First-principles data

We ran DFT-PBEsol on PbTaNbV<sub>2</sub>O<sub>11</sub> (R3m) (+2% biaxial strain in the (0001) plane) and found that its hole mass (harmonic mean over directions) is 1.921 m_e, its energy relative to the unstrained cell is 6.771 meV/atom and its mean in-plane stress, positive in tension is 3.785 GPa. When Pd<sub>2</sub>Rh<sub>2</sub>Cu (Cmcm) (on the lattice of Ni2Pd2Cu) is calculated with r²SCAN+rVV10, the density of states within about 0.2 eV of the Fermi level is 1.339 states/eV per atom. When NaBrF<sub>2</sub> (R-3m) (-3.6% biaxial strain in the (0001) plane, other dimensions held) is calculated with DFT-r2SCAN, the median energy of the optical transitions is 8.687 eV, the energy relative to the unstrained cell is 10.82 meV/atom and the mean in-plane stress, positive in tension is -2.627 GPa. We ran PET-OMat-S (machine-learned potential) on Mn<sub>2</sub>NiGe (P4/mmm) (remark: without LO-TO splitting) and found that its highest zone-center phonon is 282 cm-1. We ran DFT-HSE06 on chalcopyrite CuAlS<sub>2</sub> (-0.5% biaxial strain in the (001) plane) and found that its strain normal to the (001) plane is 0.609 %. We ran TASK on Lu2Ni4InSi3 (P-4m2) and found that its reflectance at 589 nm is 46.19 %, its refractive index at 589 nm is 1.952, its refractive index at 193 nm is 1.951 and its extinction coefficient at 193 nm is 1.858. When Hf<sub>2</sub>VS<sub>6</sub> (R-3) (at 3 GPa) is calculated with rev-vdW-DF2, the magnetic moment is 0.11 μB/atom. We ran DFT-HSE06 on fluorite-type PtSn<sub>2</sub> (Fm-3m) (+0.75% biaxial strain in the (111) plane) and found that its volume is 22.7 Å³/atom. Experimentally, unstrained PtSn2 (Fm-3m) has a volume of 22.19 Å³/atom (diffraction). When 33R-SiC (R3m) (-1.2% biaxial strain in the (10-10) plane) is calculated with PET-OMAD-S (machine-learned potential), the volume is 10.1 Å³/atom. Experimentally, unstrained SiC (P3m1) has a volume of 10.34 Å³/atom (diffraction). When GdOH (R-3m) is calculated with DFT-PBEsol, the magnetic moment is 2.33 μB/atom. We ran PET-MAD-S 1.6 (machine-learned potential) on Pb<sub>4</sub>SSe<sub>2</sub>Te (I-42m) and found that its volume is 40.4 Å³/atom. We ran rSCAN on ZnAl<sub>4</sub>Sb<sub>4</sub>S (R3m) (remark: doubtful: it includes the strain energy of another functional's geometry) and found that its formation energy is -0.37 eV/atom. When C<sub>4</sub>N<sub>5</sub>S<sub>3</sub> (P-1) is calculated with rVV10, the volume is 13.5 Å³/atom. In the lab, it shows a volume of 13.91 Å³/atom (293 K, diffraction). When double perovskite Ba<sub>2</sub>ZnMoO<sub>6</sub> is calculated with DFT-HSE06, the theoretical smallest direct gap is 3.714 eV. When Ti<sub>5</sub>Co<sub>4</sub>Ag (P4/mmm) (+1.5% uniaxial strain along [110]) is calculated with DFT-PBEsol, the lattice constant a is 2.912 Å, the lattice constant c is 15.88 Å, the density is 7.191 g/cm³, the mean distance to the nearest neighbour is 2.550 Å, the shortest distance from Ag to its first shell of neighbours is 2.860 Å and the longest distance from Ag to its first shell of neighbours is 2.912 Å. When Fe<sub>7</sub>Pd<sub>9</sub> (I4/mmm) (+0.5% biaxial strain in the (110) plane) is calculated with DFT-r2SCAN (remark: not the ground state), the volume is 14.2 Å³/atom. When HfAuGa (P-62m) is calculated with DFT-r2SCAN, the density is 13.65 g/cm³, the mean distance to the nearest neighbour is 2.733 Å, the lattice constant a is 7.471 Å, the lattice constant c is 3.362 Å and the mean distance from the Au site to its 9 nearest neighbours is 2.795 Å. We ran DFT-r2SCAN on Ta<sub>3</sub>SnC (Cmcm) and found that its density of states within about 0.2 eV of the Fermi level is 0.530 states/eV per atom, its shear modulus (Hill average) is 63.39 GPa, its Young's modulus (Hill average) is 171.2 GPa, its Poisson's ratio (Hill average) is 0.350, its longitudinal speed of sound in a polycrystal is 4.441 km/s and its transverse speed of sound in a polycrystal is 2.134 km/s. When MoPt4Se10 (C2/m) is calculated with rev-vdW-DF2, the magnetic moment is 0.08 μB/atom. When ScBi<sub>2</sub>SeS<sub>3</sub>Cl (Cm) is calculated with DFT-r2SCAN, the theoretical band gap is 2.01 eV. When CsNa2P (R-3m) (on the lattice of CsNa2As) is calculated with DFT-HSE06, the theoretical smallest direct gap is 0.785 eV and the hole mass (harmonic mean over directions) is 0.396 m_e. When C<sub>4</sub>H<sub>4</sub>O<sub>2</sub> (P2<sub>1</sub>) (+1% biaxial strain in the (001) plane) is calculated with GW (G0W0@PBEsol), the theoretical smallest direct gap is 6.867 eV. We ran PBEsol+D3 on ZnCdSi<sub>2</sub>As<sub>4</sub> (I-4) and found that its lowest optical phonon at the zone centre (negative if imaginary) is 47.38 cm⁻¹. We ran PET-OMat-S (machine-learned potential) on Pt<sub>6</sub>ZnSb (P4/mmm) (-1.2% biaxial strain in the (001) plane) and found that its volume is 15.9 Å³/atom. When Ta5Te2 (I4/mmm) is calculated with r²SCAN+D3(BJ), the lattice constant a is 3.435 Å, the lattice constant c is 24.88 Å, the density is 13.12 g/cm³ and the mean distance to the nearest neighbour is 2.872 Å. When C<sub>8</sub>H<sub>6</sub>S<sub>2</sub> (P2<sub>1</sub>/c) is calculated with r²SCAN+D3(BJ), the lattice constant a is 8.311 Å, the lattice constant b is 5.798 Å, the lattice constant c is 8.009 Å, the density is 1.509 g/cm³, the mean distance to the nearest neighbour is 1.197 Å and the β of the conventional cell is 108.5 °. Experimentally, C8H6S2 (P21/c) has a = 7.734, b = 5.729, c = 8.933 Å (single crystal, 133 K, single-crystal X-ray diffraction, on the paper's own axes). When Cr<sub>3</sub>Sn (Pm-3n) is calculated with DFT (LDA), the density of states within about 0.2 eV of the Fermi level is 0.954 states/eV per atom. We ran MACE-MPA-0 (machine-learned potential) on La<sub>2</sub>ZnPtO<sub>6</sub> (R-3) and found that its lowest optical phonon at the zone centre (negative if imaginary) is 24.73 cm⁻¹. When VCr<sub>2</sub>AlB<sub>4</sub> (Pmmm) is calculated with DFT-PBEsol, the density of states within about 0.2 eV of the Fermi level is 0.371 states/eV per atom, the shear modulus (Hill average) is 209.9 GPa, the Young's modulus (Hill average) is 495.9 GPa, the Poisson's ratio (Hill average) is 0.182, the longitudinal speed of sound in a polycrystal is 9.987 km/s and the transverse speed of sound in a polycrystal is 6.229 km/s. When Pb<sub>6</sub>CdS<sub>7</sub> (I4/mmm) (-0.5% biaxial strain in the (001) plane) is calculated with DFT-HSE06, the theoretical band gap is 1.20 eV. When zinc-blende MgSe (F-43m) (-1.5% biaxial strain in the (001) plane) is calculated with mTASK, the theoretical smallest direct gap is 5.724 eV. Measurements on unstrained MgSe (zinc blende, F-43m) find a band gap of 4.05 eV (300 K). We ran DFT-r2SCAN on Cd2SnSiAs4 (Ama2) and found that its formation energy is -0.16 eV/atom.